## UPS (P4/nmm), neutral S vacancy, 24-atom cell, from the pure elements
PBEsol+D3(BJ)-ATM results
remark: doubtful: it includes the strain energy of another functional's geometry
formation energy: 4.90 eV

## Lu$_2$Sc$_2$In$_2$O (Fmmm)
DFT-r2SCAN results
volume: 21.6 Å³/atom

## ordered PbSe$_{0.75}$Te$_{0.25}$ (Imm2), (100) face, 12.4-Å-thick slab
DFT-PBEsol results
electron affinity: 3.78 eV

## Sn$_2$Ge$_2$SeTe$_3$ (Cm)
DFT-HSE06 results
computed band gap: 0.47 eV

## ordered Ga$_{0.4}$Al$_{0.6}$P (C2), (100) face, 8.6-Å-thick slab
HSE03 results
computed band gap: 1.03 eV

## In$_2$Ga$_3$PAs$_4$ (Imm2)
DFT-PBEsol results
lowest optical phonon at the zone centre (negative if imaginary): 49.00 cm⁻¹

## Sn2Pt3S3Se7 (P3m1), neutral Se vacancy (site 3 of 7), 45-atom cell, from the pure elements
optB88-vdW results
remark: doubtful: it includes the strain energy of another functional's geometry
formation energy: 0.82 eV

## Y$_4$IrTe$_3$ (Cmmm), Lu atom occupying an Y lattice site (next to 2 Ir and 4 Te), substitution level 1/16
GAM results
density of states within about 0.4 eV of the Fermi level: 0.590 states/eV per atom

## Cs$_2$MnCl$_6$ (Fm$\bar{3}$m), (110) face, 7.2-Å-thick slab
DFT-PBEsol results
ionization energy: 6.78 eV

## BaScSi (P4/nmm), (100) face, 9.5-Å-thick slab
DFT-PBEsol results
work function: 2.91 eV

## Pd3Au4Cu (C2/m)
vdW-DF-cx results
remark: doubtful: the average over energy may be far from the value at the Fermi level itself, and can even change the other way
density of states within about 0.4 eV of the Fermi level: 0.533 states/eV per atom

## ReGaSi (P4/nmm), (110) surface, 9.0 Å film
DFT-r2SCAN results
work function: 4.38 eV

## Rh$_7$Ga (Fm$\bar{3}$m)
SOGGA11 results
density of states within about 0.4 eV of the Fermi level: 1.096 states/eV per atom

## γ-nickel orthosilicate, Re atom occupying a Si lattice site, substitution level 1/8
r²SCAN+rVV10 results
remark: doubtful
net spin moment of the cell: 29 μB
largest spin moment on one atom: 1.682 μB

## V$_3$C (Pnma), (010) face, 16.4-Å-thick slab
HISS results
computed band gap: 0.00 eV

## Ta2SnO6 (C2/m)
DFT-PBEsol results
remark: without LO-TO splitting
highest zone-center phonon frequency: 803 cm-1

## HfZr$_3$Sb$_2$As$_2$ (P3m1), neutral O interstitial, 32-atom host supercell
r²SCAN+rVV10 results
density of states within about 0.4 eV of the Fermi level: 0.323 states/eV per atom

## FePdNi (I4mm), (100) surface, 6.5 Å film
DFT-r2SCAN results
work function: 4.18 eV

## MnCoGa$_2$ (P4/mmm), Ni atom occupying a Co lattice site, substitution level 1/8
DFT-PBEsol results
substitution energy: -0.22 eV

## Pd$_5$Ag$_2$ (C2/c), (100) face, 12.3-Å-thick slab
DFT-HSE06 results
work function: 4.95 eV

## Sc$_2$ZrO (Cmmm), (100) face, 4.8-Å-thick slab
DFT-HSE06 results
computed band gap: 0.00 eV

## Fe$_4$Sb$_4$Se$_3$S (P1)
DFT-r2SCAN results
remark: doubtful
hole mass (harmonic mean over directions): 0.985 m_e

## AgTl$_3$Te$_2$ (P2$_1$/c), Cd atom occupying a Tl lattice site (12-fold site), substitution level 1/12
PET-OMat-S (machine-learned potential) results
substitution energy: 0.60 eV

## HoTiGe (P4/nmm)
PBEsol+U results
net magnetic moment: 1.30 μB/atom

## CsSrCO$_3$F (Amm2), Na atom occupying a Sr lattice site, substitution level 1/4
TASK results
net spin moment of the cell: 0.999 μB
largest spin moment on one atom: 0.108 μB

## zircon (ZrSiO$_4$)
DFT-HSE06 results
computed widest gap near the Fermi level: 6.545 eV
computed gap between filled and empty levels: 6.545 eV
experiment: band gap 7.1 eV (estimate from synchrotron-excited luminescence spectra)

## AgPt$_3$Au$_4$Al$_8$ (P1)
MS1 results
density of states within about 0.4 eV of the Fermi level: 0.199 states/eV per atom

## In2GaTeSe2 (Cm)
SG4 results
hole mass (harmonic mean over directions): 0.196 m_e

## Fe$_2$Si$_7$GeAs$_3$P$_5$ (P1)
DFT-r2SCAN results
density: 4.180 g/cm³
mean distance to the nearest neighbour: 2.279 Å
lattice constant a: 6.134 Å
lattice constant b: 6.334 Å
lattice constant c: 8.687 Å
mean distance from Si to its 4 nearest neighbours: 2.322 Å

## Zr$_5$Pt (Cmmm)
PET-OMat-S (machine-learned potential) results
shear modulus (Hill average): 19.64 GPa
Young's modulus (Hill average): 55.18 GPa
highest zone-centre vibration of the computed cell: 205.6 cm⁻¹
Poisson's ratio (Hill average): 0.405
longitudinal speed of sound in a polycrystal: 3.816 km/s
transverse speed of sound in a polycrystal: 1.526 km/s

## Ir$_4$Ni$_4$Pd (I4/mmm)
DFT-r2SCAN results
density: 15.92 g/cm³
mean distance to the nearest neighbour: 2.563 Å
lattice constant a: 7.836 Å
lattice constant c: 3.771 Å
mean distance from Ni to its 12 nearest neighbours: 2.615 Å
mean distance from Pd to its 12 nearest neighbours: 2.666 Å

## Ge$_2$Sb$_4$STe$_7$ (Cm), neutral H interstitial, 42-atom host supercell
OFR2 results
computed gap between filled and empty levels: 0.000 eV